fluorite MgF₂ (Fm3̄m) | HSE06@PBE | calculated smallest direct gap: 8.977 eV [measured: MgF2 (P42/mnm): band gap 12.2 eV]
cubic TiSrO₃, P = 16 GPa | DFT-PBEsol | calculated smallest direct gap: 2.264 eV [measured: TiSrO3 (cubic perovskite, Pm-3m) at ambient pressure: smallest direct gap 3.75 eV]
tetragonal ZrHf₃O₈ (I4̄2m), ε_biax = +3% in the (100) plane | DFT-PBE | calculated smallest direct gap: 4.337 eV
2H-AlAgO₂, ε_biax = +3% in the (0001) plane | GW (G₀W₀@PBEsol) | calculated smallest direct gap: 4.140 eV
rhombohedral Cd₅S₃Se₂ (R3m), +2% equibiaxial strain in (0001), other strain components zero | DFT-PBEsol | calculated smallest direct gap: 0.585 eV
SO2 (Pmc21) | HSE06@PBE | calculated smallest direct gap: 5.801 eV
rhombohedral LiOH (R3m), uniaxial strain ε = -4.5% along [0001] | DFT-r2SCAN | calculated smallest direct gap: 5.693 eV
orthorhombic Zn₃MgO₄ (Amm2), uniaxial strain ε = -2% along [010] | GW (G₀W₀@PBEsol) | calculated smallest direct gap: 2.517 eV [measured: Mg0.25Zn0.75O (alloy, wurtzite, P63mc): band gap 3.8 eV (film, 300 K, optical absorption)]
high quartz (SiO₂), +1.6% equibiaxial strain in (112̄0), other strain components zero | HSE06@PBE | calculated smallest direct gap: 7.392 eV [measured: unstrained SiO2 (P42/mnm): optical gap 8.75 eV (single crystal, 290 K, optical absorption threshold)]
monoclinic AlGa₅P₆ (Cm), uniaxial strain ε = -1% along [010] | HSE06@PBE | calculated smallest direct gap: 2.456 eV
GeS, two-dimensional crystal | HSE06@PBE | calculated smallest direct gap: 2.601 eV
Li2O (Fm-3m), at 3 GPa | GW (G₀W₀@PBEsol) | calculated smallest direct gap: 8.214 eV